{"formula": "ZrOSe", "sg": "F-43m", "case": "using the ZrOS cell parameters", "xc": "LDA", "theoretical smallest direct gap [eV]": 1.395}
{"formula": "SbScSeTe2", "case": "two-dimensional crystal", "xc": "PBEsol", "remark": "doubtful", "ionization energy [eV]": 4.31}
{"formula": "rock salt aluminum nitride", "xc": "PBE", "volume [Å³ per atom]": 8.4, "expt.": "AlN (P63mc): volume 10.43 Å³/atom (diffraction)"}
{"formula": "cubic perovskite cesium cadmium fluoride", "case": "sheared by +3.6% between the [001] and [110] axes", "xc": "PBE", "static dielectric constant": 10.1}
{"formula": "PtS2 (platinum(IV) sulfide)", "case": "two-dimensional crystal, using the PtSe2 cell parameters", "xc": "PET-OMAD-S+D3(BJ) (machine-learned potential)", "remark": "without LO-TO splitting", "highest zone-center phonon [cm⁻¹]": 326}
{"formula": "Sc2O3 (scandia)", "sg": "C2/m", "xc": "CHGNet 0.3.0 (machine-learned potential)", "volume [Å³ per atom]": 12.4, "expt.": "Sc2O3 (Ia-3): volume 11.80 Å³/atom (diffraction)"}
{"formula": "Pb2TiRuO6", "sg": "P4/mmm", "xc": "PBE", "density of states within about 0.2 eV of the Fermi level [states/eV per atom]": 0.365, "spin polarisation near the Fermi level [%]": 20.80}
{"formula": "MnCoGa2", "sg": "I4/mmm", "case": "[001] axis strained uniaxially by -1.5%", "xc": "PBEsol", "theoretical band gap [eV]": 0.00}
{"formula": "HfTe2 (hafnium ditelluride)", "sg": "P-3m1", "case": "under biaxial strain of +2.4% in the (0001) plane", "xc": "PBE+D3(BJ)", "density of states within about 0.2 eV of the Fermi level [states/eV per atom]": 0.256, "mean Fermi velocity [10⁵ m/s]": 4.362, "energy relative to the unstrained cell [meV/atom]": 8.377, "mean in-plane stress, positive in tension [GPa]": 1.902}
{"formula": "SiSn", "sg": "P63mc", "xc": "PET-MAD-S 1.6 (machine-learned potential)", "lowest optical phonon at the zone centre (negative if imaginary) [cm⁻¹]": 53.71}
{"formula": "Fe7Co6Ni", "sg": "P2/m", "case": "under biaxial strain of +1% in the (001) plane", "xc": "WC", "magnetic moment [μB per atom]": 2.19}
{"formula": "GeSi3O8", "sg": "C2/m", "case": "under biaxial strain of +0.5% in the (100) plane", "xc": "HSE06@PBE", "theoretical band gap [eV]": 5.81}
{"formula": "Mg2CdZnTe4", "sg": "P3m1", "case": "P3m1-type order, 10% pairs of dissimilar atoms", "xc": "SevenNet-0 (machine-learned potential)", "formation energy [eV per atom]": -0.69}
{"formula": "CdCl2-type NiCl2", "sg": "R-3m", "case": "-3% biaxial strain in the (0001) plane, other dimensions held", "xc": "PBE+D3(BJ)", "lowest optical phonon at the zone centre (negative if imaginary) [cm⁻¹]": 174.8}
{"formula": "PtCu4Al5", "sg": "C2/m", "xc": "PBE", "density [g/cm³]": 6.671, "mean distance to the nearest neighbour [Å]": 2.486, "lattice constant a [Å]": 12.26, "lattice constant b [Å]": 4.106, "lattice constant c [Å]": 6.939, "β of the conventional cell [°]": 123.7}
{"formula": "LiVSi2O6 pyroxene", "xc": "PBE+U", "lattice constant a [Å]": 9.776, "lattice constant b [Å]": 8.746, "lattice constant c [Å]": 5.386, "β of the conventional cell [°]": 109.9, "expt.": "a = 9.634, b = 8.586, c = 5.304 Å (monoclinic pyroxene, 300 K, X-ray powder diffraction, on the paper's own axes)"}
{"formula": "SrCaAl2O6", "sg": "P4/mmm", "case": "+1.5% uniaxial strain along [001], other dimensions held", "xc": "LDA", "theoretical band gap [eV]": 0.00}
{"formula": "TiCo2Ag", "sg": "P4/mmm", "xc": "PBE", "remark": "doubtful: it includes the strain energy of another functional's geometry", "formation energy [eV per atom]": 0.01}
{"formula": "Na3CaBiSe4", "sg": "P-43m", "xc": "PBEsol", "static dielectric constant": 11.3}
{"formula": "murdochite-type Ni6MnO8", "case": "[110] axis strained uniaxially by -0.5%", "xc": "MACE-MPA-0 (machine-learned potential)", "remark": "not the ground state", "volume [Å³ per atom]": 10.1, "expt.": "unstrained Ni6MnO8 (Fm-3m): volume 9.60 Å³/atom (diffraction)"}
{"formula": "TaTiN2", "sg": "P-6", "xc": "LAK", "density of states within about 0.4 eV of the Fermi level [states/eV per atom]": 0.327}
{"formula": "InAlO3", "sg": "R32", "xc": "GW (G₀W₀@PBEsol)", "theoretical smallest direct gap [eV]": 4.269}
{"formula": "TaW6", "sg": "I4/mmm", "case": "under biaxial strain of +0.75% in the (001) plane", "xc": "EAM (force field)", "volume [Å³ per atom]": 16.2}
{"formula": "beta-TaNO", "sg": "P21/c", "case": "[100] axis strained uniaxially by +1.5%", "xc": "LDA", "lattice constant a [Å]": 5.003, "lattice constant b [Å]": 4.983, "lattice constant c [Å]": 5.141, "density [g/cm³]": 11.12, "mean distance to the nearest neighbour [Å]": 2.019, "shortest distance from O to its first shell of neighbours [Å]": 2.007, "expt.": "TaNO (P21/c): a = 4.968, b = 5.037, c = 5.185 Å (powder, on the paper's own axes)"}